compound  symmetry  expt.  method  result
C6H12N2O8S3Zn  P21  -  r²SCAN with spin–orbit coupling  spin splitting ΔEVB 2 meV; SOC-induced conduction-band spin splitting 2 meV
C14H17F2NO4  P-1  -  r²SCAN+rVV10  mh* at 7° from [1−11] 31 m0; mh* at 9° from [111] 36 m0
Mg2ZrGa  P4/mmm  -  DFT (r2SCAN)  DOS(EF) 0.42 per eV per atom
LaGaN  Cmcm  -  DFT (r2SCAN)  second-order elastic constant C44 93.5 GPa; second-order elastic constant C55 49.9 GPa
Ca3PdAl3  C2/m  -  DFT (r2SCAN)  second-order elastic constant C46 5.3 GPa
CoSeO4·5H2O  P-1  -  r²SCAN+U+rVV10  mean Co Bader volume 9.2 Å³; mean H Bader volume 1.7 Å³; mean Se Bader volume 8.5 Å³; mean O Bader volume 16.6 Å³
Ni7AlSb2P2  I4/mmm  -  DFT (r2SCAN)  real part of the dielectric constant at a wavelength of 633 nm -11; imaginary permittivity ε″ at 633 nm 20
K2MoO3(C2O4)·H2O  P21/c  -  r²SCAN+U+rVV10  energy above the hull (EAH) 92 meV atom⁻¹; calculated density 2.72 g/cm³
Mg2ZnIn  P4/mmm  -  DFT (r2SCAN)  C_abs/V of a small sphere in water (400–700 nm) 7.1 μm²/μm³; C_abs/V of a small sphere in water (700–1350 nm) 1.4 μm²/μm³
Cs3(HSeO4)(SeO4)  P21/m  -  r²SCAN shifted to the HSE06 gap  photon energy hν at the 1 per micron onset of direct absorption 6.53 eV; calculated absorption onset relative to the band gap 0.72 eV; photon energy hν at the 10 per micron onset of direct absorption 7.19 eV; direct absorption coefficient at 589 nm 0.00 per μm; maximum theoretical PV efficiency for a 0.5-micrometer-thick absorber (direct absorption only) 0.0 %
CaCuP  P63/mmc  CaCuP (hexagonal, planar Cu-P sheets, P63/mmc): band gap 0.9 eV (film, optical transmission and reflection)  hybrid DFT (HSE06)  calculated band gap Eg 0.41 eV
Sr2Ni4ZnGe3  P-4m2  -  DFT (r2SCAN)  3d orbital population per Ni atom (occupied states) 9.0; barycentre of the filled part of the Ni 3d band referenced to the Fermi energy -1.82 eV; 3d orbital population per Zn atom (occupied states) 10; barycentre of the filled part of the Zn 3d band referenced to the Fermi energy -7.40 eV; 4s orbital population per Ge atom (occupied states) 1.6; barycentre of the filled part of the Ge 4s band referenced to the Fermi energy -8.85 eV
YCuGa5  P4/mmm  -  DFT (r2SCAN)  mean Bader charge on yttrium atoms 1.51 e; mean Bader charge on copper atoms -0.37 e; mean Bader charge on gallium atoms -0.23 e
MgNi2As  Cmcm  -  DFT (r2SCAN)  Vzz(Mg) 0.84 ×10²¹ V/m²; quadrupole asymmetry parameter for magnesium 0.12; magnitude of CQ(Mg) 4.03 MHz; highest Mg NQR frequency 1.21 MHz; Vzz(Ni) -1.90 ×10²¹ V/m²; quadrupole asymmetry parameter for nickel 0.65
C7H13N13O5  P-1  -  r²SCAN+rVV10  2p orbital population per C atom (occupied states) 2.2; carbon 2p band centre (filled states only, valence band top at zero) -6.15 eV; 1s orbital population per H atom (occupied states) 0.4; hydrogen 1s band centre (filled states only, valence band top at zero) -7.17 eV; 2p orbital population per O atom (occupied states) 4.8; oxygen 2p band centre (filled states only, valence band top at zero) -4.03 eV
SrCaCe2As4  P2/m  -  r²SCAN+rVV10  5d orbital population per Ce atom (occupied states) 2.3; 4f orbital population per Ce atom (occupied states) 1.0; cerium 4f band centre (filled states only, valence band top at zero) -0.49 eV; 4s orbital population per As atom (occupied states) 1.6; arsenic 4s band centre (filled states only, valence band top at zero) -9.28 eV; 4p orbital population per As atom (occupied states) 4.1